{"formula": "LiNaNbO6Ta", "sg": "R3", "xc": "SevenNet-l3i5+D3(BJ) (machine-learned potential)", "atomic volume [Å³ per atom]": 11.5}
{"formula": "GeSiTi", "sg": "F222", "case": "+1% biaxial strain in the (001) plane", "xc": "DFT (PBEsol)", "maximum first-shell bond length around silicon [Å]": 2.842, "out-of-plane strain normal to (001) [%]": -0.345}
{"formula": "Ge4Si3Sn", "sg": "P-4m2", "case": "-0.8% uniaxial strain along [001]", "xc": "r2SCAN meta-GGA", "lowest zone-centre optic mode frequency (negative when imaginary) [cm-1]": 62.20}
{"formula": "CdCuO4V", "sg": "Cmcm", "experimental value": "volume = 12.72 Å³/atom (diffraction)", "xc": "PBE+U", "atomic volume [Å³ per atom]": 13.2}